DFT results

ZrTiAg (P4/nmm) / r²SCAN / volume 19.1 Å³ per atom
Y2GeO5 (C2/c) / HSE / volume 14.2 Å³ per atom; vs experiment: volume = 14.09 Å³/atom (300 K, diffraction)
SrZnBi2 (I4/mmm) / revTPSS / volume 28.6 Å³ per atom
Mo16Ni31Sb (Fmm2) / r²SCAN / volume 12.2 Å³ per atom
Cu16Zn7CrSn8S32 (C2) / r²SCAN / volume 19.9 Å³ per atom
ZnIn2SnP4 (I-42m) / HSEsol / volume 23.6 Å³ per atom
ZrOSe (P2_13) / HSE / volume 16.4 Å³ per atom
β-NaFeO2-type ZnGeN2 / r2SCAN+rVV10 / volume 11.3 Å³ per atom; vs experiment: volume = 11.40 Å³/atom (diffraction)
GeSiTe3 (P-1) / r2SCAN+rVV10 / volume 34.5 Å³ per atom
rhombohedral Bi2Te3 / r²SCAN / volume 36.5 Å³ per atom; vs experiment: volume = 33.87 Å³/atom (diffraction)
GaTaO3 (R-3) / r2SCAN+rVV10 / volume 15.8 Å³ per atom
Ni2Pt3 (I4/mmm) / r²SCAN / volume 13.6 Å³ per atom
ScPdSn (P-62c) / r²SCAN / volume 19.4 Å³ per atom
Rb2Ta15O32 (R-3) / r²SCAN / volume 13.0 Å³ per atom
Zr5O2N (C2/c) / r²SCAN / volume 15.0 Å³ per atom
BaLaPd2Sb2 (P-3m1) / r2SCAN+rVV10 / volume 27.5 Å³ per atom